B2 TiRu [Pm-3m] by DFT-PBE → average volume per atom 15 Å³ per atom; vs measured: volume 14.47 Å³/atom (diffraction)
anti-CdCl2-type Cs$_2$O, at 3 GPa by PET-OMAD-S (machine-learned potential) → average volume per atom 27 Å³ per atom; vs measured: Cs2O (R-3m) at ambient pressure: volume 33.10 Å³/atom (diffraction)
ZrMoN2 [P-6m2] by DFT-r2SCAN → average volume per atom 11 Å³ per atom
ZnSiN2 [R-3m] by PET-OMat-S (machine-learned potential) → average volume per atom 9 Å³ per atom